* Co2MnGe (Fm-3m): the study of a magnetic slab (r2SCAN) calculated surface band gap in the insulating spin channel 0.00 eV [experiment: band gap 0 eV (L21 Heusler, metallic, no gap)]
* cubic Mn2VGe (F-43m): the study of a magnetic slab (r2SCAN) calculated surface band gap in the insulating spin channel 0.27 eV